With PET-OMAD-S+D3(BJ) (machine-learned potential), we obtain for GeO2 in Fddd a volume of 16.4 Å³/atom. As measured, GeO2 (P42/mnm) has a volume of 9.20 Å³/atom (diffraction).
Calculations on GaAl6P7 in Cm, No. 8 ((010) plane strained biaxially by -3%, remaining dimensions unchanged) with PBEsol yield a mean electron mass of 0.32 m_e.
With vdW-DF2, we obtain for silicon(IV) oxide in P6222, No. 180 (uniaxial [0001] strain of -0.5%) an energy relative to the unstrained cell of 0.088 meV/atom and a uniaxial stress, positive in tension of -0.384 GPa.
Calculations on Si7C4Ge3 in R3m, No. 160 with rev-vdW-DF2 yield a volume of 14.4 Å³/atom.
Calculations on AlB6N7 in Fmm2, No. 42 with vdW-DF yield a theoretical band gap of 3.33 eV.
Calculations on WCrO6 in P4/mmm, No. 123 with PBE yield a bulk modulus of 209 GPa.
With r2SCAN, we obtain for TaSi2C3 in I-4m2, No. 119 a density of 6.483 g/cm³, a mean distance to the nearest neighbour of 1.936 Å, a lattice constant a of 3.176 Å, a lattice constant c of 13.87 Å and a mean distance from the Ta site to its 4 nearest neighbours of 2.074 Å.
With LAK, we obtain for CaZnSn2 in P4/mmm, No. 123 (remark: doubtful) a mean Fermi velocity of 7.181 10⁵ m/s.